{"formula": "NiPtF6", "sg": "R-3", "case": "+1.5% biaxial strain in the (10-10) plane", "xc": "B1WC", "maximum site-projected spin moment [μ_B]": 1.761}
{"formula": "SnAgAu", "sg": "F-43m", "xc": "N12", "formation energy per atom [eV atom⁻¹]": -0.03}
{"formula": "ZnPb4S3Se2", "sg": "R3m", "case": "on the lattice of Pb4CdS3Se2", "xc": "PBEsol", "min. optical phonon freq. at Γ (imag. as negative) [cm-1]": -43.45}
{"formula": "SrCdS2O8", "sg": "R-3", "case": "on the lattice of SrMgS2O8", "xc": "PBEsol", "static relative permittivity": 8.7}
{"formula": "1T-PtSe2", "sg": "P-3m1", "case": "+1.5% uniaxial strain along [11-20]", "xc": "MS1", "electronic DOS in a window of about ±0.2 eV centered on the Fermi energy [states/eV per atom]": 0.156, "Fermi-surface average of vF [10⁵ m/s]": 3.451}
{"formula": "CeScSi", "sg": "I4/mmm", "case": "-3% biaxial strain in the (001) plane", "xc": "HSE06", "magnetic moment per atom [μ_B/atom]": 0.62}
{"formula": "Ta3AlB8", "sg": "P6/mmm", "xc": "r2SCAN+rVV10", "formation energy per atom [eV atom⁻¹]": -0.52}
{"formula": "Sr2AsBr", "sg": "R-3m", "case": "+1.2% biaxial strain in the (0001) plane", "xc": "r²SCAN", "min. optical phonon freq. at Γ (imag. as negative) [cm-1]": 63.47, "average high-frequency dielectric constant": 5.071, "n_avg (long-wavelength limit, mean over directions)": 2.252}
{"formula": "Ga5P2As3", "sg": "Imm2", "xc": "PBEsol", "remark": "without LO-TO splitting", "top zone-centre optical mode [cm-1]": 363}
{"formula": "L12 Pt3Ti", "sg": "Pm-3m", "xc": "vdW-DF2", "Fermi-surface average of vF [10⁵ m/s]": 2.009}
{"formula": "Zn3AuAg2", "sg": "R-3m", "xc": "r²SCAN", "remark": "doubtful", "c-axis Drude plasma frequency [eV]": 7.368}
{"formula": "Al2GaAs3", "sg": "I-4m2", "case": "on the lattice of GaAl2P3", "xc": "DD-PBE0", "calculated Eg^dir [eV]": 2.049}
{"formula": "Y2Al2Se", "sg": "R-3m", "case": "on the lattice of Y2Ga2Se", "xc": "BLYP", "electronic DOS in a window of about ±0.2 eV centered on the Fermi energy [states/eV per atom]": 0.312}
{"formula": "GdCuOSe", "sg": "P4/nmm", "case": "+0.75% uniaxial strain along [100]", "xc": "r²SCAN", "min. optical phonon freq. at Γ (imag. as negative) [cm-1]": 53.78}
{"formula": "K3VS2Se2", "sg": "Cmm2", "xc": "r²SCAN", "remark": "without LO-TO splitting", "top zone-centre optical mode [cm-1]": 486}
{"formula": "Ag3As11", "sg": "Cm", "case": "+1% biaxial strain in the (001) plane", "xc": "HSE06", "average volume per atom [Å^3/atom]": 25.6}
{"formula": "Au4W", "sg": "R-3m", "xc": "HSE06", "electronic DOS in a window of about ±0.2 eV centered on the Fermi energy [states/eV per atom]": 0.433, "elastic stiffness constant C11 [GPa]": 212.4, "elastic stiffness constant C12 [GPa]": 235.4, "elastic stiffness constant C13 [GPa]": 121.5, "elastic stiffness constant C33 [GPa]": 247.7, "elastic stiffness constant C44 [GPa]": 29.12}
{"formula": "PbSnIn2", "sg": "I-4m2", "case": "-2% uniaxial strain along [010]", "xc": "LDA", "average volume per atom [Å^3/atom]": 26.2}
{"formula": "ZnLaPO", "sg": "R-3m", "xc": "r²SCAN", "average volume per atom [Å^3/atom]": 18.5}
{"formula": "Ni2Co2AgNb", "sg": "Imm2", "xc": "r²SCAN", "remark": "doubtful", "Voigt–Reuss–Hill shear modulus [GPa]": 82.88, "E_VRH [GPa]": 217.3, "highest phonon frequency at q = 0 for the cell used in the calculation [cm-1]": 382.1, "excess enthalpy over a mechanical mixture of F-43m NbAgCo4 and F-43m NbAgNi4 [meV atom⁻¹]": 32.13, "Poisson's ratio (Hill)": 0.311, "longitudinal acoustic velocity (polycrystalline average) [km s⁻¹]": 5.619}
{"formula": "B2 ZnZr", "experimental value": "volume 18.56 Å³/atom (diffraction)", "xc": "WC", "average volume per atom [Å^3/atom]": 17.7}
{"formula": "HgSn2Pb2S5", "sg": "Cm", "case": "+1.5% biaxial strain in the (010) plane, other dimensions held", "xc": "PBEsol", "E_strained − E_unstrained [meV atom⁻¹]": 4.133, "average in-plane stress (tensile positive) [GPa]": 1.710}
{"formula": "AgZnInS3", "sg": "Cm", "case": "on the lattice of AgCdInS3", "xc": "HSE06", "calculated electronic band gap [eV]": 1.38}
{"formula": "PtS2Cl6", "sg": "P-1", "case": "at 4 GPa", "xc": "LAK", "calculated electronic band gap [eV]": 2.05}